Calculated properties

Within r2SCAN+SOC, MoZnN₂ (space group P6₃mc, No. 186) is found to have a cell volume per atom of 10 Å³/atom.
PtCoWTi (space group Pmmm, No. 47) was studied in DFT (PBEsol), where its cell volume per atom equals 14 Å³/atom.
Within DFT (r2SCAN), PbCd3Se3S (space group Cm) is found to have a cell volume per atom of 29 Å³/atom.
Within DFT (r2SCAN), RuMn₄Hf₅ (space group P4/mmm, No. 123) is found to have a cell volume per atom of 18 Å³/atom.
cadmium monoxide (space group Pm3̄n, No. 223) was studied in hybrid DFT (HSE06), where its cell volume per atom equals 20 Å³/atom. Measurements on CdO (Fm-3m) find a volume of 12.94 Å³/atom (diffraction).
Within DFT (PBEsol), InCo₄S₈ (space group F4̄3m, No. 216) is found to have a cell volume per atom of 17 Å³/atom.
Within hybrid DFT (HSE06), Ni₄Zr₃As₂Sb₂ (space group I4̄2m, No. 121) is found to have a cell volume per atom of 19 Å³/atom.
Within DFT (PBEsol), Ga₃N₂P (space group P31m, No. 157) is found to have a cell volume per atom of 14 Å³/atom.
Within DFT (PBEsol), Hf4NO (space group P21/c) is found to have a cell volume per atom of 15 Å³/atom.
Au₄RhY₅ (space group P4/mmm, No. 123) was studied in DFT (r2SCAN), where its cell volume per atom equals 22 Å³/atom.
Hf₆P₃Se₄S₂ (space group C2/m, No. 12) was studied in r2SCAN+D3(BJ), where its cell volume per atom equals 21 Å³/atom.
RuFeCa₂Ba₄Se₁₂ (space group C2/m, No. 12) was studied in PET-OMat-S (machine-learned potential), where its cell volume per atom equals 28 Å³/atom.
Ti3Fe2In (space group P4/mmm) was studied in BEEF-vdW, where its cell volume per atom equals 15 Å³/atom.
NiCoCaSi₂ (space group I4̄m2, No. 119) was studied in PET-OMat-S (machine-learned potential), where its cell volume per atom equals 15 Å³/atom.
Within SevenNet-0 (machine-learned potential), Co₄Ir₂Fe (space group Amm2, No. 38) is found to have a cell volume per atom of 12 Å³/atom.
Within vdW-DF-C09, rhombohedral BaBiO3 (space group R-3) is found to have a cell volume per atom of 17 Å³/atom. Experiment gives it a volume of 16.52 Å³/atom (diffraction).
ZnTaVO6 (space group Cm) was studied in DFT (r2SCAN) (remark: doubtful), where its cell volume per atom equals 12 Å³/atom.
Within PET-OMat-S (machine-learned potential), Fe₂Ca₂P₂CN (space group Imma, No. 74) is found to have a cell volume per atom of 14 Å³/atom.
Within DFT (PBEsol), Ga₂CaSr₂Ge₂ (space group Immm, No. 71) is found to have a cell volume per atom of 26 Å³/atom.
Within DFT-LDA, Zr₄Hf₂Si₃ (space group Amm2, No. 38) is found to have a cell volume per atom of 19 Å³/atom.
Within DFT (PBEsol), CsAuF6 (space group R-3m) is found to have a cell volume per atom of 19 Å³/atom.
Within PET-OMAD-S (machine-learned potential), La₆NSe₃S₂ (space group C2/m, No. 12) is found to have a cell volume per atom of 25 Å³/atom.
Within DFT (r2SCAN), YCo2AlC (space group Cmcm) is found to have a cell volume per atom of 14 Å³/atom.
Within DFT (PBEsol), Ga₄Ag₃PdSr₂ (space group P4̄m2, No. 115) is found to have a cell volume per atom of 21 Å³/atom.
Zn2Sn2P2BiSb (space group P1) was studied in B1WC, where its cell volume per atom equals 26 Å³/atom.
Within MACE-MPA-0 (machine-learned potential), MoNaF₆ (space group Fm3̄m, No. 225) is found to have a cell volume per atom of 20 Å³/atom. Experiment gives it a volume of 17.19 Å³/atom (diffraction).
Within hybrid DFT (HSE06), BiTi₄Sb₃ (space group R3, No. 146) is found to have a cell volume per atom of 20 Å³/atom.
Within vdW-DF, ZnAlGaSe4 (space group Imma) is found to have a cell volume per atom of 24 Å³/atom.
Ni₂PtFe₆ (space group C2/m, No. 12) was studied in PET-OMat-S (machine-learned potential), where its cell volume per atom equals 12 Å³/atom.
Within MS1, Ta₂ScLaO₈ (space group P2, No. 3) is found to have a cell volume per atom of 13 Å³/atom.
Within PET-OMAD-S (machine-learned potential), Rh₃IrSr₂ (space group R3̄m, No. 166) is found to have a cell volume per atom of 18 Å³/atom.
Ba₃P₂O₂Se₆ (space group P3̄m1, No. 164) was studied in B3LYP, where its cell volume per atom equals 30 Å³/atom.